Computed values

monoclinic ZnCuS4 (P21/c) by r²SCAN+rVV10 → formation energy -0.4 eV/atom
tetragonal Ba2CsCl5 (I4/mcm) by GGA-PBE → formation energy -2.4 eV/atom
triclinic TcAgF7 (P-1) by r²SCAN+rVV10 → formation energy -2.0 eV/atom
TaNi2Be (Fm-3m) by r²SCAN+rVV10 → formation energy -0.2 eV/atom
orthorhombic KO2 (potassium superoxide) (Immm) by HSE06 hybrid DFT → formation energy -0.8 eV/atom; vs experimental value: KO2 (I4/mmm): formation enthalpy -285 kJ/mol (298 K, Kubaschewski thermochemical tables)
B20 chromium monosilicide by r2SCAN meta-GGA → formation energy -0.2 eV/atom; vs experimental value: formation enthalpy -53.3 kJ/mol (298 K, Knudsen effusion mass spectrometry)
orthorhombic BiEuO2I (Cmcm) by GGA-PBE → formation energy -1.8 eV/atom
KEuAu5Si3 (P4mm) by r2SCAN meta-GGA → formation energy -0.4 eV/atom
Ni3Sn2S2 (I213) by r2SCAN meta-GGA → formation energy -0.4 eV/atom
cubic PtCs2Xe (Fm-3m) by r²SCAN+rVV10 → formation energy 0.0 eV/atom
orthorhombic Ga2BaTe4 (Cccm) by r2SCAN meta-GGA → formation energy -1.0 eV/atom
orthorhombic VCl2 (vanadium(II) chloride) (Pnnm) by r2SCAN meta-GGA → formation energy -1.7 eV/atom; vs experimental value: VCl2 (CdI2 type, P-3m1): formation enthalpy -110 kcal/mol (298 K)
hexagonal lanthanum oxysulfide by r2SCAN meta-GGA → formation energy -3.5 eV/atom; vs experimental value: formation enthalpy -1724 kJ/mol (powder, average of compiled experimental values)
tetragonal AuRhMn2 (I4/mmm) by r2SCAN meta-GGA → formation energy -0.4 eV/atom
monoclinic MnCoNiNa3O6 (Cm) by r²SCAN+U → formation energy -1.7 eV/atom
Li3SbS4 (Pmn21) by r2SCAN meta-GGA → formation energy -1.0 eV/atom
tetragonal Ru3HfB (P4/mbm) by r2SCAN meta-GGA → formation energy -0.5 eV/atom
PrCo5P3 (Cmcm) by GGA-PBE → formation energy -0.8 eV/atom
hexagonal NiThSi (P63/mmc) by r2SCAN meta-GGA → formation energy -0.8 eV/atom
monoclinic Sr2CN2Br2 (C2/m) by r2SCAN meta-GGA → formation energy -1.6 eV/atom
monoclinic BiCsO2 (C2/c) by GGA-PBE → formation energy -1.3 eV/atom
hexagonal SrBaF4 (P-6) by r2SCAN meta-GGA → formation energy -4.2 eV/atom
triclinic BeSrGe2S6 (P1) by r2SCAN meta-GGA → formation energy -1.0 eV/atom
rhombohedral Al3OsCe2 (R-3m) by GGA-PBE → formation energy -0.4 eV/atom